compound  symmetry  case  method  result  experiment
Sr2Cu2VF12  P-1  -  r2SCAN+U  incompressibility 56 GPa  -
B$_{2}$O$_{6}$SrZr  R$\bar{3}$  -  the RPA on formation and cohesion (on r2SCAN's orbitals)  cohesive energy E$_{coh}$ from ACFDT-RPA 6.51 eV atom⁻¹  -
O$_{8}$Pb$_{3}$Sr$_{2}$  C2/m  -  the RPA on formation and cohesion (on r2SCAN's orbitals)  cohesive energy E$_{coh}$ from ACFDT-RPA 4.16 eV atom⁻¹; RPA formation energy -1.723 eV atom⁻¹  -
Sb2Se2S  Pnma  light: sun, lifetime: 1, gap: HSE06, bands: semilocal  HSE06, with r2SCAN's spin-orbit correction  computed bandgap of the PV cell absorber 1.50 eV  Sb2Se2S (alloy, Pnma): band gap 1.25 eV (nanostructure, optical absorption)
delafossite copper tantalum nitride  R$\bar{3}$m  -  r²SCAN  formation energy -0.70 eV atom⁻¹  -
BaLa$_{2}$O$_{4}$  Fd$\bar{3}$m  -  HSE  formation energy -3.25 eV atom⁻¹  -
C1b MnNiSb(331) surface  -  -  r²SCAN  E$_{surf}$ 1.36 J m-2  -
BaFe$_{2}$La$_{2}$O$_{7}$  I4/mmm  -  r²SCAN  maximum local magnetic moment 3.72 μB; spontaneous magnetization 0.00 T; ferromagnetic stabilization energy relative to the lowest competing magnetic order -339 meV per magnetic atom  -